We ran MEAM (force field) on L12 TiPd3 (Pm-3m) (-3% biaxial strain in the (111) plane) and found that its V/N is 14.4 Å3/atom. In experiments on unstrained TiPd3 (Pm-3m), the volume is 13.94 Å³/atom (diffraction).
We ran PBEsol on Fe2IrRh3Pt3 (Cm) (+1.5% biaxial strain in the (010) plane) (remark: not the ground state) and found that its average DOS within approximately ±0.2 eV of the Fermi level is 1.265 states/eV per atom, its spin polarization ratio near the Fermi energy is 5.06 %, its maximum spin magnetic moment on a single atom is 2.934 Bohr magnetons, its strain energy Es is 6.494 meV atom⁻¹ and its avg. in-plane stress (+ = tension) is 4.749 GPa.
When C4H10Br2AuN10 (#2) is calculated with rVV10, the average DOS within approximately ±0.4 eV of the Fermi level is 0.104 states/eV per atom.
We ran r²SCAN+D3(BJ) on ZrSeTe (#2) (cell parameters taken from ReSeTe) and found that its average DOS within approximately ±0.4 eV of the Fermi level is 0.363 states/eV per atom.
When HfZr3SnO10 (R3m) is calculated with PBEsol, the V/N is 10.8 Å3/atom.
We ran PBEsol+SOC on Mg2SSe (#156) and found that its orientationally averaged effective hole mass (harmonic average) is 0.631 m_0.
When Al4PtRu3 (#166) (+1.5% (0001) biaxial strain) is calculated with PET-OMat-S (machine-learned potential), the V/N is 13.9 Å3/atom.
We ran PBEsol+DMFT on VWTa2S8 (#44) (at a pressure of 1.5 GPa) and found that its largest long-lived d-shell local moment in the paramagnetic state is 0.309 Bohr magnetons, its instantaneous d-shell moment (maximum over sites) is 1.809 Bohr magnetons and its quasiparticle mass enhancement factor m*/mb is 1.088.
We ran r2SCAN on AlAg6Li (#123) (remark: doubtful) and found that its average DOS within approximately ±0.2 eV of the Fermi level is 0.225 states/eV per atom.
We ran HSE06 on BaCaCdP2 (Cmc21) (remark: doubtful: it includes the strain energy of another functional's geometry) and found that its heat of formation is -1.04 eV/atom.
When Ni2SrP2 (#139) (+2.4% (110) biaxial strain) is calculated with r2SCAN, the average DOS within approximately ±0.2 eV of the Fermi level is 0.614 states/eV per atom, the strain energy Es is 6.312 meV atom⁻¹ and the avg. in-plane stress (+ = tension) is 2.538 GPa.
When Zn2CuPdSr4 (#187) is calculated with rVV10 (remark: without LO-TO splitting), the highest Γ-point phonon frequency is 187 1/cm.
We ran PBEsol on Ba2BiTaO6 (R-3) (-2.4% uniaxial strain along [11-20]) (remark: doubtful: the cells may differ in a second way, such as a distortion that only some of them made, so their differences needn't come from the stated change) and found that its unit-cell edge length c is 14.79 Å, its mass per unit volume is 8.161 g/cc, its average nearest-neighbour interatomic distance is 2.161 Å, its minimum first-shell distance around Ta is 1.992 Å, its distance from tantalum to the furthest atom in its first coordination sphere is 1.999 Å and its mean transverse normal strain is 1.007 %.
We ran HSEsol on Pt6PbAl (P4/mmm) and found that its average DOS within approximately ±0.2 eV of the Fermi level is 0.350 states/eV per atom.
We ran MACE-MPA-0 (machine-learned potential) on tetragonal lutetium pyrogermanate and found that its heat of formation is -2.82 eV/atom.
When Ga3AlAu4Te8 (#1) is calculated with PBEsol, the heat of formation is -0.16 eV/atom.